- HgKCsTe [#93]: DFT-HSE06 volume 42 Å³ per atom
- Cu3AgRu2 [#38]: r2SCAN+SOC volume 13 Å³ per atom
- CrNb4N5 [#87]: MACE-MPA-0 (machine-learned potential) volume 11 Å³ per atom
- Bi3In3Te2Se4 [#1]: GAM volume 37 Å³ per atom
- CoIr3 [#166]: DFT-r2SCAN volume 14 Å³ per atom
- K2MgSnTe4 [I-42m]: DFT-r2SCAN volume 35 Å³ per atom
- SnCu2Te3 [#44]: PET-OMat-S (machine-learned potential) volume 29 Å³ per atom
- NiMg3O4 [#65]: r2SCANh volume 9 Å³ per atom
- Sr2ZnReO6 [I4/m]: DFT-PBEsol volume 12 Å³ per atom; vs measured: volume = 12.46 Å³/atom (diffraction)
- YAu2 [I4/mmm]: PET-MAD-S 1.6 (machine-learned potential) volume 21 Å³ per atom
- TiNi4Si3 [#35]: DFT-r2SCAN volume 12 Å³ per atom
- TiHfCo12Si8 [#187]: DFT-r2SCAN volume 11 Å³ per atom
- GaAl3Hg4Co4Rh4 [#215]: MACE-MPA-0 (machine-learned potential) volume 15 Å³ per atom
- PtMo2C [#164]: DFT-r2SCAN volume 13 Å³ per atom
- Al4Cu3 [#166]: PET-OMat-S (machine-learned potential) volume 14 Å³ per atom
- Co8W3Nb [#115]: DFT-PBEsol volume 12 Å³ per atom
- HfPtGe [P-62m]: DFT-PBEsol volume 17 Å³ per atom
- CaSr3S4 [#123]: DFT-PBEsol volume 26 Å³ per atom
- Al5Sb3Se3 [#25]: PET-OMat-S (machine-learned potential) volume 29 Å³ per atom
- BaCaCuO3 [C2/m]: DFT-PBEsol volume 14 Å³ per atom
- Cd3ZnSe4 [#38]: PET-MAD-S 1.6 (machine-learned potential) volume 29 Å³ per atom
- ZnBeGe2N4 [#40]: SevenNet-0 (machine-learned potential) volume 11 Å³ per atom
- Co3Ni [#221]: DFT-r2SCAN volume 11 Å³ per atom
- Zn2SnSb2 [#108]: DFT-r2SCAN volume 25 Å³ per atom
- Co3RhMn4 [#139]: DFT-r2SCAN volume 12 Å³ per atom
- Ta4W4Mo3 [C2/m]: DFT-PBEsol volume 16 Å³ per atom
- AlGaIn2Se6 [#15]: r2SCAN+rVV10 volume 26 Å³ per atom
- MgSnPb2TeS3 [#2]: DFT-HSE06 volume 26 Å³ per atom
- YNbN2 [Pnma]: PET-OMAD-S (machine-learned potential) volume 12 Å³ per atom
- Ag2ScY3 [#123]: r2SCAN+D3(BJ)-ATM volume 25 Å³ per atom
- Ga4AsPSb2 [#2]: MACE-MPA-0 (machine-learned potential) volume 21 Å³ per atom
- Al2AuAgO4 [#187]: DFT-r2SCAN volume 11 Å³ per atom